Simulation summary

Calculations on a neutral Se-on-Sn antisite (next to 6 S) in Hf2Sn2S7Se in Pm (24-atom cell) with BEEF-vdW yield a computed widest gap near the Fermi level of 0.309 eV and a computed gap between filled and empty levels of 0.309 eV.

Calculations on La on the Sr site (La_Sr) (site 1 of 2) in Ba7Sr4Ca intermetallic in P-3m1, No. 164 (1 of 16 replaced) with B3LYP (remark: doubtful) yield a computed widest gap near the Fermi level of 0.457 eV, a computed gap between filled and empty levels of 0.457 eV, a net spin moment of the cell of 3 μB and a largest spin moment on one atom of 0.092 μB.

Calculations on Ca on the Te site (Ca_Te) (6-fold site) in beta-arsenic tritelluride (1 of 21 replaced) with HISS yield a computed widest gap near the Fermi level of 0.918 eV and a computed gap between filled and empty levels of 0.918 eV. When undoped As2Te3 (amorphous) is measured, the optical gap is 0.83 eV (298 K, Tauc gap).

Calculations on Zn on the Al site (Zn_Al) (site 1 of 2) in barium aluminum tantalate in R-3m, No. 166 (1 of 4 replaced) with HSE06 yield a computed widest gap near the Fermi level of 4.579 eV, a computed gap between filled and empty levels of 0.000 eV, a net spin moment of the cell of 1 μB and a largest spin moment on one atom of 0.115 μB.

Calculations on Mg substituting for Sn (next to 4 Si) in Si2GeSn in P1 (1 in 8) with HLE17 yield a computed widest gap near the Fermi level of 0.315 eV.

With BEEF-vdW, we obtain for Mo3 Se2 Te6 W1 in Cm, No. 8 a computed widest gap near the Fermi level of 0.591 eV and a computed gap between filled and empty levels of 0.591 eV.

Calculations on As3 Ga5 In1 P3 in Pmm2, No. 25 with HSE06 yield a computed widest gap near the Fermi level of 1.663 eV and a computed gap between filled and empty levels of 1.663 eV.

Calculations on a neutral S-on-Se antisite (next to 1 Hg and 3 Zn) in HgZn2SSe2 in P3m1 (24-atom cell) with HSE06 yield a computed widest gap near the Fermi level of 0.977 eV and a computed gap between filled and empty levels of 0.977 eV.

Calculations on F on the O site (F_O) (site 3 of 5) in SrBiVO5 (strontium bismuth vanadium oxide) in P-1, No. 2 (1 of 20 replaced) with PBEsol (remark: doubtful) yield a computed widest gap near the Fermi level of 2.731 eV.

With DD-r2SCANH, we obtain for CaZn7O8 (calcium zinc oxide) in P3m1, No. 156 a computed widest gap near the Fermi level of 3.336 eV and a computed gap between filled and empty levels of 3.336 eV.

Calculations on a neutral vacancy on the Se sublattice (V_Se) (site 5 of 5) in Cd4 Mg2 S1 Se5 in Pm, No. 6 (48-atom simulation cell) with GW (G₀W₀@r2SCAN) (remark: doubtful: the step to a band edge, which was taken from another method's bands, may not hold here) yield a computed widest gap near the Fermi level of 2.265 eV and a computed gap between filled and empty levels of 2.265 eV.

Calculations on Zn on the Cd site (Zn_Cd) (next to 1 Se and 3 Te) in ordered CdSe0.5Te0.5 in P3m1, No. 156 (1 of 16 replaced) with BLYP yield a computed widest gap near the Fermi level of 0.278 eV and a computed gap between filled and empty levels of 0.278 eV.

With PBEsol, we obtain for neutral antisite I on the Pb sublattice (I_Pb) (8-fold site) in F7 I1 Pb4 in Cmcm, No. 63 (24-atom simulation cell) (remark: doubtful: the cell's symmetry or starting geometry may have kept it from a lower structure) a computed widest gap near the Fermi level of 1.708 eV and a computed gap between filled and empty levels of 0.640 eV.

Calculations on Cd3Ga2HfO8 in Cm with HSE06 yield a computed widest gap near the Fermi level of 2.691 eV and a computed gap between filled and empty levels of 2.691 eV.

With PBE0@PBE, we obtain for K on the Na site (K_Na) in sodium aurate in P21/m, No. 11 (1 of 8 replaced) a computed widest gap near the Fermi level of 3.637 eV and a computed gap between filled and empty levels of 3.637 eV.

Calculations on K6MnTe4 in P63mc with SOGGA yield a computed widest gap near the Fermi level of 1.375 eV and a computed gap between filled and empty levels of 1.375 eV.

With HSE06, we obtain for Si on the Sn site (Si_Sn) in CaSnF6 (calcium tin fluoride) in Fm-3m, No. 225 (1 of 4 replaced) a computed widest gap near the Fermi level of 7.495 eV and a computed gap between filled and empty levels of 7.495 eV.

Calculations on As5 Ga7 Sb2 in Imm2, No. 44 with HSE06 yield a computed widest gap near the Fermi level of 0.618 eV and a computed gap between filled and empty levels of 0.618 eV.

With HISS, we obtain for Bi substituting for Sn in CdGa2SnO6 in C2/c (1 in 4) (remark: doubtful) a computed widest gap near the Fermi level of 1.423 eV.

With HSE06, we obtain for C on the S site (C_S) (site 1 of 2) in scandium sesquisulfide in Fddd, No. 70 (1 of 24 replaced) a computed widest gap near the Fermi level of 1.820 eV and a computed gap between filled and empty levels of 1.820 eV. In experiments on Sc2S3 (Fddd), the optical gap is 2.53 eV (at an unstated temperature, by diffuse reflectance, on a powder).

With HSE06, we obtain for CsAgC2 (cesium silver carbide) in P42/mmc, No. 131 a computed widest gap near the Fermi level of 3.561 eV and a computed gap between filled and empty levels of 3.561 eV.

Calculations on C3 N6 Y2 in C2/m, No. 12 with r2SCAN0 yield a computed widest gap near the Fermi level of 4.535 eV and a computed gap between filled and empty levels of 4.535 eV.

With GW (G₀W₀@r2SCAN), we obtain for B1 Ga3 P4 in Amm2, No. 38 a computed widest gap near the Fermi level of 1.594 eV and a computed gap between filled and empty levels of 1.594 eV.

Calculations on VAl2Cl8 (vanadium aluminum chloride) in C2/c, No. 15 with HSE06+D3(BJ) yield a computed widest gap near the Fermi level of 4.541 eV, a computed gap between filled and empty levels of 4.541 eV and a largest spin moment on one atom of 2.632 μB.

Calculations on 2H-molybdenum disulphide with HSE06 yield a computed widest gap near the Fermi level of 1.457 eV and a computed gap between filled and empty levels of 1.457 eV.

Calculations on BaIn2O4 in Fd-3m with RS-DDH yield a computed widest gap near the Fermi level of 3.646 eV and a computed gap between filled and empty levels of 3.646 eV. As measured, BaIn2O4 (monoclinic, P21/c) has a band gap of 2.8 eV (powder, diffuse reflectance).

With HSE06, we obtain for CsKZnSn in Amm2 a computed widest gap near the Fermi level of 0.771 eV and a computed gap between filled and empty levels of 0.771 eV.

Calculations on ordered GaSe0.75S0.25 in Pmn21, No. 31 with rVV10 yield a computed widest gap near the Fermi level of 0.477 eV and a computed gap between filled and empty levels of 0.477 eV.

Calculations on Mo substituting for Ge in GeSe2 in I-42d (1 in 10) with optB88-vdW (remark: doubtful) yield a computed widest gap near the Fermi level of 0.659 eV. In the lab, undoped GeSe2 (amorphous, glass) shows an optical gap of 2.24 eV (approximate).

With WC, we obtain for Au on the Si site (Au_Si) in zinc silicate-V in Imma, No. 74 (1 of 4 replaced) a computed widest gap near the Fermi level of 1.535 eV and a computed gap between filled and empty levels of 0.052 eV. Experimentally, undoped Zn2SiO4 (willemite, R-3) has a band gap of 5.4 eV.

Calculations on As on the Sb site (As_Sb) in B2 Ba1 O7 Sb2 in R32, No. 155 (1 of 8 replaced) with DD-r2SCANH yield a computed widest gap near the Fermi level of 4.723 eV and a computed gap between filled and empty levels of 4.723 eV.

With HSE06, we obtain for Ga2 Hg1 Se3 Te1 in P1, No. 1 a computed widest gap near the Fermi level of 1.623 eV and a computed gap between filled and empty levels of 1.623 eV.